Calculated properties

HSE06 predicts that In3SbO7 [Cmcm] has a calculated min. direct gap of 2.43 eV, a calculated band gap with SOC of 2.27 eV and a calculated direct band gap with SOC of 2.43 eV.
HSE06 gives In$_{5}$MnBr$_{8}$ [R3m] a calculated min. direct gap of 1.27 eV.
HSE06 predicts that HgAcRbO$_{3}$ [P2$_{1}$/m] has a calculated min. direct gap of 3.93 eV, a calculated band gap with SOC of 3.64 eV and a calculated direct band gap with SOC of 3.68 eV.
HSE06 gives LaNdN2 [R-3m] (remark: 4f levels left out) a calculated min. direct gap of 0.77 eV.
HSE06 predicts that Ge$_{2}$SiF$_{8}$ [C2/m] has a calculated min. direct gap of 6.20 eV and a calculated band gap with SOC of 6.19 eV.
HSE06 gives Na2BaCoV2O8 [P-3] a calculated min. direct gap of 3.93 eV.
HSE06 gives C$_{8}$H$_{7}$CdFO$_{6}$ [P$\bar{1}$] a calculated min. direct gap of 4.68 eV and a calculated band gap with SOC of 4.63 eV.
HSE06 predicts that Li$_{4}$P$_{2}$O$_{8}$·4H$_{2}$O [P2$_{1}$/c] has a calculated min. direct gap of 6.44 eV and a calculated band gap with SOC of 6.33 eV.
HSE06 gives C11H15Cl2NO6 [P-1] a calculated min. direct gap of 2.37 eV and a calculated band gap with SOC of 2.37 eV.
HSE06 gives Zn$_{2}$GeSiN$_{4}$ [I$\bar{4}$2m] a calculated min. direct gap of 3.29 eV and a calculated band gap with SOC of 3.22 eV.
HSE06 predicts that yttrium tantalate [P2$_{1}$/c] has a calculated min. direct gap of 5.52 eV, a calculated band gap with SOC of 5.37 eV and a calculated direct band gap with SOC of 5.45 eV. Measurements on YTaO4 (C2/c) find a band gap of 5.0 eV (transmittance). Measurements on YTaO4 (phase not stated) find an optical gap of 5.2 eV (luminescence excitation spectrum).
HSE06 gives Ta$_{9}$O$_{25}$P [I$\bar{4}$] a calculated min. direct gap of 4.44 eV, a calculated band gap with SOC of 4.33 eV and a calculated direct band gap with SOC of 4.42 eV.